First-principles data

## Hf2ZrTiS8 (P3m1), neutral S vacancy (site 2 of 8), 36-atom cell
r2SCAN+D3(BJ)-ATM results
remark: doubtful
calculated largest energy gap near the Fermi level: 0.551 eV

## Cd₂Mg₃Se₆Zn (No. 156), neutral cadmium vacancy (V_Cd) (site 2 of 2), 48-atom simulation cell
mBEEF results
remark: doubtful: the moment doesn't fit the electron count, so bands are partly filled on this k-mesh
calculated largest energy gap near the Fermi level: 1.777 eV
calculated energy gap between occupied and unoccupied states: 0.000 eV

## MnNa₂O₄Si (No. 7), strontium substituting for sodium (Sr_Na) (site 1 of 2), substitution level 1/8
r2SCAN+rVV10 results
remark: doubtful: the moment doesn't fit the electron count, so bands are partly filled on this k-mesh
calculated largest energy gap near the Fermi level: 1.894 eV
calculated energy gap between occupied and unoccupied states: 0.000 eV

## Cu2HgSnS4 (I-42m), Te substituting for Sn, 1 in 5
r2SCAN results
calculated largest energy gap near the Fermi level: 0.362 eV
calculated energy gap between occupied and unoccupied states: 0.362 eV
experimental value: undoped Cu2HgSnS4 (I-42m): band gap 0.83 eV (powder, UV/Vis/NIR diffuse reflectance)

## ordered W₀.₄Mo₀.₆Se₂, sulfur substituting for selenium (S_Se) (site 2 of 5) in a sheet, substitution level 1/20
HSE06 results
calculated largest energy gap near the Fermi level: 1.993 eV
calculated energy gap between occupied and unoccupied states: 1.993 eV

## Li₃NbO₄ (No. 217), cadmium substituting for lithium (Cd_Li), substitution level 1/12
MS0 results
calculated largest energy gap near the Fermi level: 2.884 eV
calculated energy gap between occupied and unoccupied states: 0.672 eV

## Mg₃O₇Zn₄ (No. 12), neutral oxygen vacancy (V_O) (next to 6 Zn), 28-atom simulation cell
DD-RSH-CAM results
calculated largest energy gap near the Fermi level: 3.645 eV
calculated energy gap between occupied and unoccupied states: 3.645 eV

## F₈HfSn₂, atomically thin sheet
HSE06 results
calculated largest energy gap near the Fermi level: 5.863 eV
calculated energy gap between occupied and unoccupied states: 5.863 eV

## triclinic CaGe₂O₅, strontium substituting for calcium (Sr_Ca), substitution level 1/4
PBE0 results
remark: doubtful: the cell isn't fully relaxed
calculated largest energy gap near the Fermi level: 5.287 eV
calculated energy gap between occupied and unoccupied states: 5.287 eV

## Ag₂GePbS₄ (No. 40), bromine substituting for sulfur (Br_S) (site 3 of 3), 12.5% Br doping
HSE06 results
calculated largest energy gap near the Fermi level: 1.191 eV
calculated energy gap between occupied and unoccupied states: 1.191 eV
M_tot per cell: 1 μB
maximum site-projected spin moment: 0.223 μB
experimental value: undoped Ag2GePbS4 (Ama2): band gap 1.82 eV (absorption onset)

## MoS₃Se₅W₃ (No. 6), antimony substituting for selenium (Sb_Se) (site 5 of 5), substitution level 1/20
optB88-vdW results
calculated largest energy gap near the Fermi level: 0.867 eV
calculated energy gap between occupied and unoccupied states: 0.000 eV

## AlAsCdSe (No. 160)
HSE06 results
calculated largest energy gap near the Fermi level: 1.949 eV
calculated energy gap between occupied and unoccupied states: 1.949 eV